Simulation summary

rock-salt CsF in Fm-3m | r2SCAN+rVV10 | calculated bandgap energy: 6.1 eV; vs measured: band gap = 9.9 eV
Ruddlesden-Popper Ba2ZrO4 in I4/mmm | G0W0 with spin-orbit coupling | calculated bandgap energy: 5.2 eV
chalcopyrite BeSiP₂ | r2SCAN+rVV10 | calculated bandgap energy: 1.4 eV
VCuSb₂S₆ in P1 | HSE06 | calculated bandgap energy: 0.9 eV
RuMgLaSrO₆ in Pc | HSE06 | calculated bandgap energy: 2.7 eV
Ti₅ScN₆ in C2/m | r2SCAN | calculated bandgap energy: 0.0 eV
wolframite-type MnMoO4 in P2/c | r2SCAN | calculated bandgap energy: 1.2 eV
Cu₂AgSbS₄ in I4̄2m | HSE06 | calculated bandgap energy: 0.7 eV
AcP in P63/mmc | HSE06 | calculated bandgap energy: 1.0 eV
beta-Al₂Ca₃N₄ | HSE06 | calculated bandgap energy: 3.8 eV
SnHgAg₂Te₂S₂ in C2 | G0W0 with spin-orbit coupling | calculated bandgap energy: 0.4 eV
Ni₅Fe₇ in Cmmm | r2SCAN | calculated bandgap energy: 0.0 eV
magnesium nitride chloride in R3̄m | HSE06 | calculated bandgap energy: 3.6 eV
Y₃Sr₂Ba₄Sb₃O₁₈ in P1 | HSE06 with spin-orbit coupling | calculated bandgap energy: 5.7 eV
Cs₂P₃ in Fmmm | HSE06 | calculated bandgap energy: 1.4 eV
Sc3GeSe2 in Immm | r2SCAN | calculated bandgap energy: 0.0 eV
barite-type calcium sulfate in Pnma | HSE06 | calculated bandgap energy: 8.1 eV
Cd₃Te₂S in Imm2 | r2SCAN+rVV10 | calculated bandgap energy: 1.0 eV
Th₂Cs₂Se₅ in Cmce | GW (G0W0 from HSE06) | calculated bandgap energy: 2.0 eV
IrSrO₄ in C2/c | HSE06 | calculated bandgap energy: 1.9 eV
Ga₂HgO₄ in Fd3̄m | evGW0 | calculated bandgap energy: 2.6 eV
Cs₅AsS₄F₂ in Amm2 | HSE06 | calculated bandgap energy: 3.2 eV
MnBa₂O₃ in C2/c | HSE06 | calculated bandgap energy: 3.5 eV
lead palladium oxide in Imma | HSE06 with spin-orbit coupling | calculated bandgap energy: 0.8 eV